First-principles data

Q: What does DFT (r2SCAN) give for MoRe3O8 (P2)?
A: The volume per atom is 10.5 Å3/atom.

Task: estimate the DFT (r2SCAN) result for Pd3Ga (I4/mmm).
Answer: volume per atom 14.7 Å3/atom

Task: estimate the DFT (r2SCAN) result for Ag4Cd3Zn (P4/mmm).
Answer: volume per atom 17.9 Å3/atom

Q: What does DFT (r2SCAN) give for SrZrO3 (Pnma)?
A: The volume per atom is 13.9 Å3/atom.
When SrZrO3 (Pnma) is measured, the volume is 13.79 Å³/atom (diffraction).

Task: estimate the DFT (r2SCAN) result for NaZnSnSb (P21).
Answer: volume per atom 26.6 Å3/atom

Task: estimate the DFT (r2SCAN) result for BaAgCrTeO6 (F-43m).
Answer: volume per atom 12.3 Å3/atom

Task: estimate the hybrid DFT (HSE06) result for wurtzite ZnO.
Answer: volume per atom 11.9 Å3/atom
Measurements on it find a volume of 11.80 Å³/atom (diffraction).

Task: estimate the DFT (r2SCAN) result for Tb3Cu3Sb4 (I-43d).
Answer: volume per atom 21.9 Å3/atom

Q: What does DFT (PBEsol) give for Ti2NbN4 (Cmmm)?
A: The volume per atom is 10.7 Å3/atom.

Task: estimate the r2SCAN+U result for MgWO4 (P-43m).
Answer: volume per atom 13.5 Å3/atom
In experiments on MgWO4 (P2/c), the volume is 10.98 Å³/atom (diffraction).

Task: estimate the DFT (r2SCAN) result for CoNi2H4 (P4/mmm).
Answer: volume per atom 6.5 Å3/atom

Q: What does DFT (r2SCAN) give for ordered Ge0.25Si0.75C (P-4m2)?
A: The volume per atom is 10.7 Å3/atom.